Crystal	Space group	System	experimental value	Method	Remark	Result
InGaPAs	Pmm2	-	-	PET-OMat-S (machine-learned potential)	without LO-TO splitting	highest phonon wavenumber at q = 0 (without LO–TO splitting) 306 cm⁻¹
ordered SnS0.6Se1.4	Cm, #8	biaxially strained by +2.4% in the (010) plane	-	LDA	-	calculated minimum vertical band gap 0.581 eV
Pb2CuZnO4	P4/mmm, #123	-	-	PBE	-	mass per unit volume 7.648 g cm⁻³; mean nearest-neighbour (NN) spacing 2.043 angstrom; cell parameter a 3.861 angstrom; lattice parameter c 8.845 angstrom; mean distance between the zinc site and the 2 closest atoms 1.770 angstrom
barium diselenide	I4/mmm, #139	-	-	PBE	doubtful	average electron effective mass 0.67 m₀
tungstia	P4/nmm, #129	-	-	rev-vdW-DF2	-	G_VRH 98.07 GPa; Hill-averaged Young's modulus 247.8 GPa; elastic stiffness c11 345.2 GPa; elastic stiffness c12 196.3 GPa; elastic stiffness c13 94.24 GPa
Ag2FBr	P4/nmm, #129	-	-	PBE+D3	doubtful: the cell is unstable against strain in DFT	G_VRH 8.50 GPa; Hill-averaged Young's modulus 23.98 GPa; elastic stiffness c11 56.62 GPa; elastic stiffness c12 42.65 GPa; elastic stiffness c13 35.16 GPa; elastic stiffness c33 60.34 GPa
MgPbZr2S6	Pmm2, #25	-	-	PBEsol	doubtful	average electron effective mass 0.72 m₀
Sb7GaP4As4	Pmm2	-	-	PBE	doubtful	electronic DOS in a window of about ±0.4 eV centered on the Fermi energy 0.249 states/eV per atom
Cu2ZnO4	I4_1/amd, #141	-	-	HSE06	-	calculated bandgap 2.26 eV
TlInAsBr	Fmmm	+2% biaxial strain in the (100) plane	-	PBE	-	volume 32.5 Å³/atom
MgCu2-type CaAl2	-	-	volume 21.49 Å³/atom (diffraction)	PET-OMat-S (machine-learned potential)	-	volume 21.5 Å³/atom
rock-salt scandium monosulphide	Fm-3m, #225	-	-	PET-OMAD-S (machine-learned potential)	-	bulk elastic modulus 105 GPa
Cs2LiSbI6	Fm-3m	-	-	PBEsol	-	harmonic average of the effective mass of holes over crystal directions 0.894 m₀
SbVSe4	P-6m2, #187	-	-	PBE+D3(BJ)	-	cell parameter a 3.469 angstrom; lattice parameter c 12.84 angstrom; mass per unit volume 6.067 g cm⁻³; mean nearest-neighbour (NN) spacing 2.653 angstrom
hafnium(III) nitride	Fm-3m, #225	at 9 GPa	-	PBE	-	density of states at the Fermi energy 0.296 states/eV per atom; mean carrier speed at the Fermi energy 11.13 10⁵ m/s
Ni9Al2Ge	P4/mmm, #123	-	-	PBEsol	without LO-TO splitting	highest phonon wavenumber at q = 0 (without LO–TO splitting) 341 cm⁻¹
In2Ga2Se3Te	Cm, #8	biaxially strained by +1% in the (100) plane	-	PET-OMAD-S+D3(BJ) (machine-learned potential)	-	E(ε) − E(0) 1.442 meV atom⁻¹; average in-plane stress (tensile positive) 0.879 GPa
rubidium fluoride	F-43m, #216	-	RbF (Fm-3m): band gap 10.0 eV (approximate value)	PBE	-	calculated bandgap 4.67 eV
SrTiO3	P4mm	-	-	rigid-ion Morse (force field)	doubtful	min. optical phonon freq. at Γ (imag. as negative) 169.3 cm⁻¹
LaMn2Si2	I4/mmm	+3% biaxial strain in the (001) plane, other dimensions held	unstrained LaMn2Si2 (I4/mmm): ordered moment 2.74 μB (for Mn, 4.2 K, neutron powder diffraction)	PBEsol	-	electronic DOS in a window of about ±0.2 eV centered on the Fermi energy 0.630 states/eV per atom; spin polarization P close to the Fermi level -20.90 %; largest atomic spin magnetic moment 1.846 μ_B; average in-plane stress (tensile positive) 7.838 GPa
lead monotelluride	P6_3/mmc, #194	biaxially strained by -3% in the (0001) plane	unstrained PbTe (Fm-3m): volume 33.73 Å³/atom (diffraction)	PBE	-	volume 34.8 Å³/atom
Ba5Mg4Eu4	I4/m, #87	-	-	PBE+U	-	net magnetic moment μ 2.44 μB per atom
Cs2MnV4O13	I4mm	-	-	PBE+U	-	E_f -2.25 eV/atom
Zr2CN	C2/m, #12	biaxially strained by +2.4% in the (001) plane	-	PBE	-	longest Zr bond length in the first coordination shell 2.413 angstrom; ε_⊥ (normal to the (001) plane) -1.159 %
TiVO4	P2_1/c, #14	-1.6% uniaxial strain parallel to [100]	-	PBE	-	calculated bandgap 0.00 eV
Fe7Co6Ni	P2/m, #10	biaxially strained by +1% in the (001) plane	-	r²SCAN	-	net magnetic moment μ 2.35 μB per atom
ordered Hg0.75Zn0.25Te	P-4m2, #115	-	-	Stillinger-Weber (force field)	-	elastic stiffness c44 17.55 GPa; Poisson's ratio (Voigt–Reuss–Hill average) 0.345; polycrystalline longitudinal sound velocity 2.938 km/s; speed of sound (shear waves, polycrystal) 1.428 km/s; elastic Debye temperature θ_D 150.0 K
ReRh	P4/mmm, #123	-1% uniaxial strain parallel to [110]	-	PET-OMAD-S (machine-learned potential)	-	volume 13.9 Å³/atom
MoWO5	I4mm	at 8 GPa	-	PBE	-	electronic DOS in a window of about ±0.2 eV centered on the Fermi energy 0.395 states/eV per atom
Al5P3N2	R3m, #160	-	-	r²SCAN	doubtful: it includes the strain energy of another functional's geometry	E_f -0.74 eV/atom
antifluorite dilithium sulfide	-	-	-	MACE-MPA-0 (machine-learned potential)	-	max. Γ phonon freq. (computed cell) 447.1 cm⁻¹
BiSbSe3	Cm, #8	-	-	PET-MAD-S 1.6 (machine-learned potential)	doubtful: it includes the strain energy of another functional's geometry	E_f -0.28 eV/atom